DFT results

crystal, space group, system, method, result, experiment
AcC2Ni, "Pmc2_1, #26", -, r²SCAN, formation energy per atom -0.2 eV per atom, -
Sr2MgO2Cl2, I4/mmm, -, HSE06, calculated minimum direct band gap 5.59 eV, -
AlO6Y3, "Cmc2_1, #36", -, HSE06, calculated Eg 6.1 eV, -
As4Ge2Sr3, "P-1, #2", -, PBEsol, atomic volume 27 A^3/atom, As4Ge2Sr3 (P21/c): volume 27.21 Å³/atom (diffraction)
NaCa2NiCl3, P4/mmm, neutral Cl vacancy, r2SCAN+rVV10, total magnetic moment change ΔM upon vacancy formation 1 μ_B, -
RbNaAl2Si2, Pmma, -, r²SCAN, atomic volume 25 A^3/atom, -
Gd3NTe3, "Cmce, #64", (001)-oriented surface, r2SCAN+rVV10, ionization potential (IP) 5.2 eV, -
IrO6Ti2, "P4_2/mnm, #136", -, r2SCANh, magnetic moment 0.0 μ_B/atom, -